We ran GGA-PBE on NaCu7O4 (C2/m) and found that its electron effective mass is 1.44 electron masses. When MgMnC2O6 (R-3) is calculated with GGA-PBEsol, the elastic constant C44 is 45.25 GPa, the largest spin moment on one atom is 4.165 μB, the Poisson's ratio (Hill average) is 0.290, the longitudinal speed of sound in a polycrystal is 7.314 km/s, the transverse speed of sound in a polycrystal is 3.974 km/s and the elastic Debye temperature is 619.4 K. We ran HSE06 on ordered AlP0.25Sb0.75 (Amm2) and found that its calculated band gap is 0.98 eV. We ran PET-OMAD-S (machine-learned potential) on Al2AsP (R3m) (remark: without LO-TO splitting) and found that its highest zone-center phonon is 412 cm⁻¹. We ran r²SCAN+rVV10 on WPtS2Se2 (P3m1) (remark: doubtful) and found that its density of states within about 0.2 eV of the Fermi level is 0.166 states/eV per atom. We ran AM05 on tantalum pentoxide (Cmmm) and found that its volume is 13.9 Å³ per atom. In the lab, Ta2O5 (Pmmm) shows a volume of 12.73 Å³/atom (diffraction). We ran GGA-PBEsol on PbCdSSe (R3m) (at 1 GPa) and found that its change in volume is -1.408 %. When La8CoNi3O17 (C2) is calculated with PBE+U, the magnetic moment is 0.17 μB per atom. When a sheet of Fe2STe (+4.8% uniaxial strain in its plane, at right angles to a shortest lattice vector, other dimensions held) is calculated with GGA-PBEsol (remark: doubtful), the mean distance to the nearest neighbour is 2.207 Å, the height between the outermost atoms is 3.199 Å, the shortest distance from S to its first shell of neighbours is 2.125 Å and the longest distance from S to its first shell of neighbours is 2.148 Å. We ran GGA-PBE on bismuth scandate (R3c) and found that its calculated smallest direct gap is 3.244 eV. When LiAgGeS3 (P21) (+2% biaxial (001) strain at constant perpendicular cell length) is calculated with revPBE+D3(BJ), the energy relative to the unstrained cell is 4.798 meV/atom and the mean in-plane stress, positive in tension is 1.842 GPa. When Mg6SSe5 (R3) is calculated with SevenNet-l3i5 (machine-learned potential), the lowest optical phonon at the zone centre (negative if imaginary) is 62.21 cm⁻¹. We ran MACE-MPA-0 (machine-learned potential) on InNbO4 (P-4m2) and found that its formation energy is -2.20 eV per atom. When TiWCP (R3m) ((10-10) in-plane biaxial strain of +1.2%) is calculated with GGA-PBE, the calculated band gap is 0.00 eV. We ran GGA-PBE on ErReAg4 (F-43m) and found that its magnetic moment is 0.58 μB per atom. We ran GGA-PBEsol on barium stannate (P63/mmc) (same cell size and shape as BaTiO3) and found that its mean distance to the nearest neighbour is 2.225 Å and its mean distance from the Sn site to its 6 nearest neighbours is 2.062 Å.